{"compound": "Pb4MnS5", "space_group": "Pmmn", "method": "r²SCAN", "volume [Å³/atom]": 26.4}
{"compound": "LiMn₄AsSe₃", "space_group": "Cm", "method": "r²SCAN", "volume [Å³/atom]": 23.9}
{"compound": "Ce₆YTh", "space_group": "I4mm", "system": "NSP calculation", "method": "r²SCAN", "volume [Å³/atom]": 27.9}
{"compound": "SbPoCl", "space_group": "P6₃mc", "method": "r²SCAN+rVV10", "volume [Å³/atom]": 31.8}
{"compound": "Sr4Fe4O11", "space_group": "Pmm2", "method": "r²SCAN", "volume [Å³/atom]": 12.1, "measured": "Sr4Fe4O11 (Cmmm): volume = 12.17 Å³/atom (diffraction)"}
{"compound": "PdSe6Br2", "space_group": "P-1", "method": "r²SCAN+rVV10", "volume [Å³/atom]": 26.7}
{"compound": "Li₃Y₂As₂P", "space_group": "R3̄m", "method": "r²SCAN+rVV10", "volume [Å³/atom]": 18.6}
{"compound": "Cr₂Te₃", "space_group": "P3̄1c", "method": "GGA-PBE", "volume [Å³/atom]": 25.3, "measured": "volume = 24.27 Å³/atom (diffraction)"}
{"compound": "EuFe2As2", "space_group": "I4/mmm", "method": "GGA-PBE", "volume [Å³/atom]": 17.0, "measured": "volume = 18.50 Å³/atom (diffraction)"}
{"compound": "LiTm2Mg2Re", "space_group": "P4/mmm", "method": "r²SCAN", "volume [Å³/atom]": 22.4}
{"compound": "NaCo2CrS4", "space_group": "R-3m", "method": "r²SCAN", "volume [Å³/atom]": 18.0}
{"compound": "L21 Co₂HfSi", "method": "GGA-PBE", "volume [Å³/atom]": 13.2}